Computed values

Compound  Symmetry  Case  Functional  Remark  Cell volume per atom [Å³/atom]  experiment
Sr4BiTeSBr  I-4m2  -  HSE06  -  35  -
NiRhF6  R-3  -1.2% biaxial strain in the (0001) plane  PET-OMat-S (machine-learned potential)  -  12  -
AlB$_3$P$_4$  Cm  (010) biaxial strain, ε = -0.8%  r2SCAN  -  14  -
WTaTiC3  P-6  -  AM05  -  11  -
PtHfS$_4$  P$\bar{3}$m1  (0001) biaxial strain, ε = +1%  LDA  -  19  -
Cu$_3$Pd  P6$_3$/mmc  -  LDA  -  12  Cu3Pd (P4/mmm): volume = 12.50 Å³/atom (diffraction)
MgHg3Se4  Pm-3m  -  HSE06  -  23  -
BiHf$_2$N  P6$_3$/mmc  -  PET-OMat-S (machine-learned potential)  doubtful: it relaxed to a cell whose proportions differ from the given one's by over 8%  18  -
SnSi$_7$  Amm2  [001] axis strained uniaxially by +2.25%  r2SCAN  -  22  -
Co2Fe  C2/c  -  HSE06  doubtful  12  -
GaNaGeO$_4$  I$\bar{4}$  -  PBEsol  -  14  -
ordered Rb$_{0.75}$K$_{0.25}$H  Cmmm  -  PBEsol  -  25  -